Computed values

With hybrid DFT (HSE06), we obtain for ScBN₂ (space group P3m1) (lattice fixed to that of AlBN₂) a calculated electronic band gap of 2.79 eV.
Calculations on SnPbSe₂ (space group Pmn2₁) with DFT (LDA) yield a calculated electronic band gap of 0.49 eV.
With r²SCAN+D3(BJ), we obtain for magnesium indium selenide (MgIn₂Se₄) (space group I4̄2d) a calculated electronic band gap of 1.47 eV.
Calculations on HfNbCN (space group R3m) with DFT (r2SCAN) yield a calculated electronic band gap of 0.00 eV.
Calculations on lutetium trifluoride (LuF₃) (space group P3̄m1) (shear strain of +3% between the [11̄00] and [112̄0] directions) with PBE0@PBE yield a calculated electronic band gap of 10.73 eV.
With hybrid DFT (HSE06), we obtain for α-silicon nitride (under biaxial strain of -1% in the (0001) plane) a calculated electronic band gap of 6.29 eV. Experimentally, unstrained Si3N4 (P31c) has an optical gap of 5.6 eV (powder, diffuse reflectance edge).
Calculations on WTaSe₃Te (space group P3m1) (uniaxial strain ∥ [112̄0]: -0.8%) with DFT (LDA) yield a calculated electronic band gap of 0.00 eV.
With GW (G0W0@PBE), we obtain for wurtzite aluminum nitride (space group P6₃mc) (uniaxial strain ∥ [112̄0]: +3.6%) a calculated electronic band gap of 5.19 eV. When unstrained AlN (2H, P63mc) is measured, the band gap is 6.2 eV (direct).